Simulation summary

Compound & Symmetry & experimental value & Method & Remark & Compression modulus [GPa] \\
\hline
K$_2$BeGeCl$_6$ & R3, No. 146 & - & PET-OMat-S (machine-learned potential) & - & 8 \\
Ti$_3$RuZnCd & I4/mmm, No. 139 & - & DFT (PBEsol) & - & 141 \\
LiIn$_2$BiS$_2$ & I$\bar{4}$m2, No. 119 & - & DFT (PBEsol) & - & 34 \\
Nb2WMo & Pmmm & - & r2SCAN meta-GGA & - & 235 \\
In2Al2PBi3 & P-4m2 & - & r2SCAN meta-GGA & - & 47 \\
KAu$_2$ & Imma, No. 74 & - & HSE06 hybrid DFT & - & 40 \\
LaHI$_2$ & R3m, No. 160 & - & PET-MAD-S 1.6+D3(BJ) (machine-learned potential) & - & 21 \\
Hf$_8$Al$_3$Pb & P422, No. 89 & - & PET-OMat-S (machine-learned potential) & - & 105 \\
Rb$_5$CuO$_2$Te & P4/mmm, No. 123 & - & SevenNet-l3i5 (machine-learned potential) & - & 19 \\
Be$_3$SO$_2$ & Cmc2$_1$, No. 36 & - & SevenNet-l3i5 (machine-learned potential) & - & 142 \\
KTlH2Cl4 & I422 & - & DFT (PBEsol) & - & 18 \\
Al4Se3S2 & C2/m & - & MACE-MPA-0 (machine-learned potential) & - & 50 \\
YScO$_2$H$_2$ & P$\bar{4}$m2, No. 115 & - & MACE-MPA-0 (machine-learned potential) & - & 153 \\
LaIrGe$_2$Si & I4mm, No. 107 & - & MACE-MPA-0 (machine-learned potential) & - & 114 \\
TiTa$_2$Mo$_5$ & I4/mmm, No. 139 & - & PET-OMat-S (machine-learned potential) & - & 215 \\
ZnCd4Se5 & R3m & - & DFT (PBEsol) & - & 54 \\
Cd$_6$Se$_3$Te$_2$S & P31m, No. 157 & - & Stillinger-Weber (force field) & - & 50 \\
Ti$_3$Co$_2$PtGe$_3$ & R32, No. 155 & - & PET-OMat-S (machine-learned potential) & - & 160 \\
Ga2InN2As & P3m1 & - & SOGGA & - & 111 \\
IrPSe & Pmn2$_1$, No. 31 & - & PET-OMat-S+D3(BJ) (machine-learned potential) & - & 176 \\
RhCuAl$_6$ & Fm$\bar{3}$m, No. 225 & - & DFT (PBEsol) & - & 122 \\
SnPbSi & P3m1, No. 156 & - & SevenNet-l3i5 (machine-learned potential) & doubtful: it relaxed to a cell whose proportions differ from the given one's by over 8% & 39 \\
TaCu$_2$ & P6$_3$/mmc, No. 194 & - & PET-OMat-S (machine-learned potential) & - & 172 \\
ruthenium monoboride (RuB) & P$\bar{6}$m2, No. 187 & bulk modulus = 261 GPa (powder) & PET-OMAD-S (machine-learned potential) & - & 303 \\
ordered CdS$_{0.25}$Se$_{0.25}$Te$_{0.5}$ & P3m1 & - & DFT (PBEsol) & - & 47 \\
In$_2$AlP$_2$As & I$\bar{4}$m2, No. 119 & - & PET-OMAD-S (machine-learned potential) & - & 66 \\
Na$_5$AuO$_2$Te & P4/mmm, No. 123 & - & DFT (PBEsol) & - & 34 \\
CsKPtH$_2$ & R3m, No. 160 & - & SevenNet-l3i5 (machine-learned potential) & - & 14 \\
MgRhCuGa & Pmmm, No. 47 & - & MACE-MPA-0 (machine-learned potential) & - & 119 \\
SrLaPd$_4$As$_4$ & Cmmm, No. 65 & - & PET-OMAD-S (machine-learned potential) & - & 97 \\
HfTaC$_2$ & P4/mmm, No. 123 & - & DFT (PBEsol) & - & 301 \\
NbV$_2$MoB$_4$ & Amm2, No. 38 & - & PET-MAD-S 1.6 (machine-learned potential) & - & 237 \\